Calculations on VTaO4 (space group Cmc21) with PBE yield a lattice constant a of 3.579 Å, a lattice constant b of 16.24 Å, a lattice constant c of 5.023 Å, a density of 6.731 g/cm³, a mean distance to the nearest neighbour of 1.938 Å and a shortest distance from V to another atom of 1.980 Å.

Calculations on divanadium nitride (space group #141) with PW91 yield a density of states within about 0.2 eV of the Fermi level of 0.881 states/eV per atom.

With GW (G0W0@PBE), we obtain for ordered Ge0.75Si0.25 (space group #12) (remark: doubtful: the step to a band edge, which was taken from another method's bands, may not hold here) a theoretical smallest direct gap of 1.115 eV.

Calculations on Mg3Cu5O8 (space group #6) with PBE yield a volume of 12 Å³/atom.

With PBE+U, we obtain for Cd3Mn2O7 (space group #139) a net moment of 0.0 μB/atom.

With PBEsol, we obtain for Al2GeSiO7 (space group #8) a mean electron mass of 0.44 m_e.

Calculations on Zr3N2 (space group #167) (-0.5% biaxial strain in the (10-10) plane) with r²SCAN yield a density of states within about 0.2 eV of the Fermi level of 0.388 states/eV per atom.

With PBE, we obtain for RbNi4In2 (space group #140) a largest spin moment on one atom of 0.000 μB.

With PBEsol, we obtain for Fe3CoPdNi (space group #38) a net moment of 1.7 μB/atom.

Calculations on ordered Sc0.25Ga0.5Al0.25N (space group #111) with GW (G0W0@PBE) yield a theoretical smallest direct gap of 4.011 eV.

With HSE06@PBE, we obtain for GeSi2O6 (space group #21) a theoretical smallest direct gap of 6.452 eV.

Calculations on BiPd (space group #166) with r²SCAN yield a density of states within about 0.2 eV of the Fermi level of 0.436 states/eV per atom and a mean Fermi velocity of 9.471 10⁵ m/s.

Calculations on ordered Ge2.5Si0.5N4 (space group #6) (+1% uniaxial strain along [010]) with MACE-MPA-0 (machine-learned potential) yield an energy relative to the unstrained cell of 1.181 meV/atom and a uniaxial stress, positive in tension of 3.072 GPa.

With TPSS, we obtain for silica (space group #227) an energy of formation of -2.9 eV/atom. When SiO2 (Fd-3m) is measured, the formation enthalpy is -216.1 kcal/mol (β-cristobalite, 298 K).

With LDA, we obtain for ordered Sn0.5Si0.5O2 (space group #65) (-1.5% biaxial strain in the (001) plane, other dimensions held) (remark: without LO-TO splitting) a top optical phonon of 883 cm-1.

Calculations on Rb2Li3CrO4 (space group #72) with PBE+U yield a largest spin moment on one atom of 2.830 μB.

With PBEsol, we obtain for InSbPAs (space group #25) a density of states within about 0.2 eV of the Fermi level of 0.294 states/eV per atom and a mean Fermi velocity of 7.366 10⁵ m/s.

Calculations on a nanosheet of CrSnTe3 with HSE03 yield an electron affinity of 4.3 eV.

Calculations on zirconium germanate (space group #65) with HSE06@PBE yield a theoretical band gap of 3.2 eV.

Calculations on HO (space group P41212) with r2SCAN+D3(BJ) yield an elastic constant C33 of 34.60 GPa, an elastic constant C44 of 16.16 GPa and a Poisson's ratio (Hill average) of 0.216.

With PBE0@PBE, we obtain for AlB7N8 (space group #8) a theoretical smallest direct gap of 5.984 eV.

With PBEsol, we obtain for ordered Cd0.5Zn0.5Se0.5Te0.5 (space group #156) (+0.8% uniaxial strain along [11-20]) a volume of 28 Å³/atom.

With rev-vdW-DF2, we obtain for ordered Sn0.5Ge0.5Te (space group #31) a density of 6.180 g/cm³, a mean distance to the nearest neighbour of 2.887 Å, a lattice constant a of 4.317 Å, a lattice constant b of 11.96 Å, a lattice constant c of 4.648 Å and a mean distance from the Te site to its 3 nearest neighbours of 2.915 Å.

With HSE06@PBE, we obtain for M'-YTaO4 (space group P2/c) (+1.5% biaxial strain in the (100) plane) a theoretical band gap of 5.9 eV. Measurements on YTaO4 (P2/c) find an optical gap of 5.1 eV (at an unstated temperature, from absorption and luminescence, on a powder).

With PBE0, we obtain for Ba4Nb2O9 (space group #176) (+2.4% biaxial strain in the (0001) plane) a theoretical band gap of 5.9 eV.

With PBE, we obtain for CaPtCdSn (space group #38) (+3% biaxial strain in the (010) plane, other dimensions held) a density of states within about 0.2 eV of the Fermi level of 0.360 states/eV per atom.

Calculations on SrZrPd4Ga4 (space group #99) (-4.5% biaxial strain in the (001) plane) with PET-OMat-S (machine-learned potential) yield a volume of 19 Å³/atom.

With rev-vdW-DF2, we obtain for SnZrWS6 (space group P3m1) (on the lattice of SnZrWSe6) a mean distance to the nearest neighbour of 2.559 Å and a mean distance from the S site to its 3 nearest neighbours of 2.559 Å.

With revTPSS, we obtain for molybdenum sulfide selenide (space group #164) (remark: doubtful: it includes the strain energy of another functional's geometry) an energy of formation of -0.8 eV/atom.

Calculations on In2GeSiO7 (space group #8) (+1.5% uniaxial strain along [100]) with r²SCAN yield a mean electron mass of 0.32 m_e.

With SevenNet-0 (machine-learned potential), we obtain for TiTaMoCo9 (space group P4mm) a lowest optical phonon at the zone centre (negative if imaginary) of 78.91 cm⁻¹.

Calculations on LaAgW2O8 (space group C2/m) (-3% biaxial strain in the (001) plane) with PW91 yield a theoretical band gap of 2.7 eV.